| crystal | symmetry | system | functional | remark | result | experiment |
|---|---|---|---|---|---|---|
| ordered InP₀.₈As₀.₂ | #44 | -3% uniaxial strain along [010] | PBE+D4 | - | strain energy per atom 6.446 meV/atom; axial stress under uniaxial loading (tensile positive) -2.613 GPa | - |
| ScInN2 | R-3m | - | PBEsol | - | calculated Eg^dir 2.444 eV | - |
| W3MoS2Se6 | Pm | -1.5% uniaxial strain along [010] | HSE06@PBE | - | calculated Eg^dir 1.573 eV | - |
| HfNbSn₂S₈ | #8 | - | PBE+D3(BJ) | - | cell volume per atom 21.7 Å3/atom | - |
| AlTaO₄ | #36 | - | SevenNet-l3i5 (machine-learned potential) | - | cell volume per atom 12.2 Å3/atom | AlTaO4 (C2/m): volume = 11.73 Å³/atom (diffraction) |
| SrCaRu₂O₆ | #121 | -0.8% biaxial strain in the (001) plane | MACE-MPA-0 (machine-learned potential) | - | cell volume per atom 12.1 Å3/atom | - |
| LiBiSn₂O₆ | #146 | at 8 GPa | PBEsol | - | me* 0.87 m₀ | - |
| Li8GeO6 | R-3 | +1.6% biaxial strain in the (0001) plane, other dimensions held | HSE06 | - | calculated Eg^dir 5.760 eV | - |
| CdSnO₂ | #99 | - | LDA | - | formation energy -1.29 eV per atom | - |
| Y₃Fe₃Bi₄ | #43 | - | PBE | - | largest single-site spin moment (m_max) 2.200 μ_B | - |
| h-BN | P63/mmc | - | LDA | - | calculated Eg^dir 3.438 eV | BN (hexagonal layered, P63/mmc): smallest direct gap = 6.36 eV (film, 300 K, photocurrent excitation spectroscopy) |
| CeCuSiH | P-3m1 | - | SevenNet-l3i5+D3(BJ) (machine-learned potential) | - | Voigt–Reuss–Hill shear modulus 44.69 GPa; E_VRH 118.1 GPa; C11 196.0 GPa; C12 92.23 GPa; C13 83.54 GPa; C33 119.9 GPa | - |
| WMoN | #119 | - | PBE | doubtful: it includes the strain energy of another functional's geometry | formation energy -0.19 eV per atom | - |
| Al3Sb | I4/mmm | - | PBEsol | - | cell volume per atom 19.3 Å3/atom | - |
| Zn6SSe4Te | P3m1 | - | PET-OMat-S (machine-learned potential) | - | bulk elastic modulus 54 GPa | - |
| ZrGeSi | #15 | - | PBEsol | - | electronic DOS in a window of about ±0.2 eV centered on the Fermi energy 0.327 states/eV per atom | - |
| RuNiGeSi | #4 | +0.5% uniaxial strain along [010] | PET-OMat-S (machine-learned potential) | - | strain energy per atom 0.161 meV/atom; axial stress under uniaxial loading (tensile positive) 0.773 GPa | - |
| Pb₂ZrSnO₆ | #8 | - | PBEsol | - | cell volume per atom 14.1 Å3/atom | - |
| ZrTlAlAs₂ | #115 | - | PBE | - | cell volume per atom 28.0 Å3/atom | - |
| TaSe2 | - | sheet, on the lattice of TaS2 | PBEsol | - | electron work function 4.76 eV | - |
| PbSiCSn | #160 | - | LDA | - | cell volume per atom 20.1 Å3/atom | - |
| ZrOHCl | #25 | +1.6% biaxial strain in the (001) plane, other dimensions held | PBE | - | calculated band gap 0.00 eV | - |
| ZrCu₂Au | #225 | - | PBE | - | ρ_calc 10.96 g/cm^3; mean nearest-neighbour distance 2.734 Å; cell parameter a 6.313 Å; Au-site bond length averaged over the 8 nearest neighbours 2.734 Å | - |
| ScInSi₂O₇ | #5 | - | PBE | - | me* 0.54 m₀ | - |